When monoclinic chromium tantalum carbide (Cr2Ta2C3) (No. 12) is calculated with HSE06, the minimum optical phonon frequency ω_min at the Γ point (imaginary modes negative) is 139.4 cm^-1.

When hexagonal InRbPH (No. 186) is calculated with PBEsol (remark: doubtful), the low-frequency dielectric constant is 10.

When BiTaO4 (I41/a) is calculated with HSE06, the calculated electronic band gap is 4.6 eV. When BiTaO4 (phase not stated) is measured, the band gap is 2.7 eV.

We ran HSE06 on rock-salt ScS (Fm-3m) (+3.6% uniaxial strain along [110], other dimensions held) and found that its calculated electronic band gap is 0.0 eV. Measurements on unstrained ScS (Fm-3m) find a band gap of 0 eV (metallic, no gap).

When tetragonal indium tungsten telluride (In3WTe2) (No. 139) is calculated with HSE06, the calculated electronic band gap is 0.0 eV.

When rhombohedral scandium indium yttrium nitride (Sc3In3YN7) (No. 160) is calculated with PBEsol (remark: without LO-TO splitting), the ω_max(Γ) is 604 cm^-1.

We ran HSE06+D3(BJ) on TeAt (P-1) and found that its V/N is 44 Å^3/atom.

We ran r2SCAN on MgRuRhSi (F-43m) and found that its heat of formation is -0.6 eV per atom.

When monoclinic InSbTe3 (No. 11) (on the lattice of BiSbTe3) is calculated with r2SCAN, the average nearest-neighbour interatomic distance is 2.956 angstrom and the average In-site bond length (6 nearest neighbors) is 3.132 angstrom.

We ran r2SCANh on cubic intermetallic NbIrPb (No. 216) and found that its calculated smallest valence-to-conduction band gap at the same k-point is 1.997 eV.

When zinc-blende InSb (F-43m) is calculated with r2SCAN, the V/N is 35 Å^3/atom. Experiment gives InSb (F-43m) a volume of 33.98 Å³/atom (diffraction).

We ran SevenNet-0 (machine-learned potential) on tetragonal intermetallic YZrZn2 (No. 123) and found that its Voigt–Reuss–Hill shear modulus is 16.28 GPa, its Hill-averaged Young's modulus is 45.66 GPa, its elastic stiffness c11 is 98.91 GPa, its elastic stiffness c12 is 72.19 GPa, its elastic stiffness c13 is 71.76 GPa and its elastic stiffness c33 is 80.63 GPa.

We ran r2SCAN on trigonal rubidium palladium fluoride (Rb2PdF6) (No. 164) (at 5 GPa) and found that its minimum optical phonon frequency ω_min at the Γ point (imaginary modes negative) is 102.7 cm^-1, its average electronic part of the relative permittivity is 2.651, its mean long-wavelength refractive index is 1.628 and its birefringence n_∥ − n_⊥ relative to the optic axis is -0.044.

When monoclinic W4Se3STe4 (No. 8) is calculated with HSE06+D3(BJ) (remark: doubtful), the electron effective mass m* is 0.46 mₑ.

When tetragonal magnesium silver aluminum sulfide (Mg2AgAlS4) (No. 121) is calculated with r2SCAN+D3(BJ), the hole effective mass m_h* harmonically averaged over directions is 1.731 mₑ.

When monoclinic V2TaCN2 (No. 8) is calculated with PET-OMat-S (machine-learned potential), the minimum optical phonon frequency ω_min at the Γ point (imaginary modes negative) is 210.4 cm^-1.